Computed values

According to r2SCANh, a neutral Au vacancy (next to 3 As) in Sr2Au2PAs (P-6m2) (24-atom cell) has a calculated highest occupied to lowest unoccupied eigenvalue gap of 0.000 eV.
At the r2SCAN+rVV10 level, Co replacing Cu (CoCu) in La-Cu-Al compound LaCu₂Al₃ (P6/mmm) (1 of 18 replaced) shows a near-Fermi-level density of states (DOS, window half-width ≈ 0.4 eV) of 0.321 states/eV per atom.
According to DFT-PBEsol, ordered Hf₀.₅Ti₁.₅Mn (P4/mmm) has a ΔHf of -0.17 eV atom⁻¹.
According to DFT-r2SCAN, the (110) face of Sc-Pt-In compound ScPt₂In (Fm3̄m) (d_slab = 11.5 Å) has a surface energy of 1.16 J/m2.
According to MACE-MPA-0 (machine-learned potential), the Ru-Co-Rh compound RuCo₂Rh₆ (Immm) has a K0 of 261 GPa.
According to DFT-PBEsol, the Co-Ni-Ag compound Co₅Ni₄Ag₃ (Cm) has an average distance d_avg from Ag to the 12 nearest atoms of 2.683 Å.
At the DFT-r2SCAN level, the (11-20) surface of HfTi2C2 (R-3m) (4.7 Å film) shows a calculated VBM–CBM gap of 0.00 eV.
According to DFT-r2SCAN, MnPt₅P (manganese platinum phosphide) (P4/mmm) has a cell parameter a of 3.909 Å and a c lattice constant of 6.936 Å. Experimentally, it has a = 3.896, c = 6.931 Å (anti-CeCoIn5-type tetragonal, XRD).
According to DD-RSH-CAM, a neutral Zn vacancy defect (VZn) (site 3 of 3) in Mg₂CdZn₃O₆ (magnesium cadmium zinc oxide) (Pm) (periodic cell with 24 atoms) has a calculated highest occupied to lowest unoccupied eigenvalue gap of 1.753 eV, a total spin magnetic moment of the cell of 2 μB and a highest spin moment of any atom of 0.818 μB.
At the MACE-MPA-0 (machine-learned potential) level, Sr5CaZn4Ga2 (P3m1) shows a ΔHf of -0.26 eV atom⁻¹.
At the DFT-PBEsol level, the (100) surface of NpCuPO (P4/nmm) (7.4 Å film) shows a surface energy of 1.54 J/m2.
According to PET-MAD-S 1.6 (machine-learned potential), I replacing Se (ISe) in NbW₃S₇Se (P3m1) (1 of 4 replaced) (remark: doubtful: it includes the strain energy of another functional's geometry) has a substitution energy E_sub of 0.52 eV.
At the r2SCAN+SOC level, Ti₂Nb₂GaC₃ (titanium niobium gallium carbide) (P6₃/mmc) shows a near-Fermi-level density of states (DOS, window half-width ≈ 0.4 eV) of 0.426 states/eV per atom.
At the DFT-HSE06 level, calcium fluoride hydride (F4̄3m) shows a V/N of 13.5 Å³/atom.
At the r2SCAN+SOC level, a neutral Ga vacancy defect (VGa) in Nb-Pt-Ga compound NbPt₆Ga (P4/mmm) (relative to the pure elements, supercell of 32 atoms) shows a formation energy E_f of 1.68 eV.
At the DFT (LDA) level, Ga replacing Al (GaAl) in Nb-Pt-Al compound Nb₆PtAl (Pm3̄) (1 of 4 replaced) (remark: doubtful: it includes the strain energy of another functional's geometry) shows a substitution energy E_sub of -0.06 eV.
At the DFT-PBEsol level, the (100) face of ZrCoGe (zirconium cobalt germanide) (Pnma) (d_slab = 13.0 Å) shows a WF of 4.69 eV.
At the DFT-r2SCAN level, Cl replacing Se (ClSe) (site 2 of 6) in a sheet of ScBi₂SbSe₆ (1 of 24 replaced) shows a cell parameter a of 4.043 Å, a lattice parameter b of 7.140 Å, a thickness between the outermost atoms of 6.891 Å, a mean distance between the dopant and its 6 nearest neighbours of 3.122 Å and a relative change in area per atom of 0.688 %.
At the MACE-MPA-0 (machine-learned potential) level, Co2CuPtNi3 (P-1) shows a ΔHf of 0.00 eV atom⁻¹.
According to DFT-HSE06, Sc₇BCl₁₂ (R3̄) has a near-Fermi-level density of states (DOS, window half-width ≈ 0.4 eV) of 0.369 states/eV per atom.
According to PBEsol+DMFT, a neutral Cu vacancy defect (VCu) in CaCu₆O₈ (calcium copper oxide) (Fm3̄m) (periodic cell with 30 atoms) has a largest long-lived d-shell local moment in the paramagnetic state of 0.606 μB and a largest instantaneous d-electron local moment of 0.889 μB.
According to DFT-HSE06, the (311) face of L12 Fe₃Pt (Pm3̄m) (d_slab = 6.6 Å) has a calculated VBM–CBM gap of 0.00 eV.
At the DFT-PBEsol level, the (100) surface of ScAgSe2 (P212121) (6.0 Å film) shows an IP of 5.25 eV.
According to r2SCAN-L, the (112̄0) face of Sc-Pd-Ga compound ScPdGa (P6̄m2) (d_slab = 13.1 Å) has a WF of 4.27 eV.
According to DFT-HSE06, the (110) face of Hf-Pd compound Hf₅Pd₃ (P4/mmm) (d_slab = 11.4 Å) has a WF of 3.81 eV.
At the DFT-HSE06 level, Al₅Sb₃Te₃ (Pm) shows a calculated largest eigenvalue gap in the neighborhood of the Fermi level of 1.477 eV and a calculated highest occupied to lowest unoccupied eigenvalue gap of 1.477 eV.
According to DFT-r2SCAN, As replacing Si (AsSi) (next to 1 Mo, 5 Si and 4 W) in HfW₂MoSi₈ (hafnium tungsten molybdenum silicide) (Fmmm) (1 of 16 replaced) has a near-Fermi-level density of states (DOS, window half-width ≈ 0.4 eV) of 0.257 states/eV per atom.
According to DFT-PBEsol, the (001) face of Fe-Pd-Cu compound FePd₅Cu₆ (Immm) (d_slab = 17.2 Å) has a calculated VBM–CBM gap of 0.00 eV.
At the DFT-r2SCAN level, ordered Sn₀.₅Ge₀.₅C₄ (Cm) shows an average distance d_avg from C to the 4 nearest atoms of 1.734 Å.
According to DFT-r2SCAN, neutral interstitial O (Oᵢ) in Cr-Pt compound CrPt₃ (I4/mmm) (32-atom host supercell, Cr-rich regime) (remark: doubtful: it includes the strain energy of another functional's geometry) has a formation energy E_f of 1.74 eV.
According to DFT-HSE06, the (100) face of HfFe₄Ge₂ (hafnium iron germanide) (P4₂/mnm) (d_slab = 10.4 Å) has a WF of 4.34 eV.
At the HISS level, the (11-20) surface of YScAl2N4 (R3m) (6.2 Å film) shows a calculated VBM–CBM gap of 2.92 eV.